Task: estimate the DFT-PBEsol result for fergusonite LaNbO4 (at 8 GPa) (remark: without LO-TO splitting).
Answer: top optical phonon 802 cm⁻¹
As measured, LaNbO4 (monoclinic fergusonite, C2/c) at ambient pressure has a highest zone-centre phonon of 803.4 cm⁻¹ (powder, 300 K, Raman spectroscopy).

Q: What does DFT-PBEsol give for KYO2 in R-3m (remark: without LO-TO splitting)?
A: The top optical phonon is 470 cm⁻¹.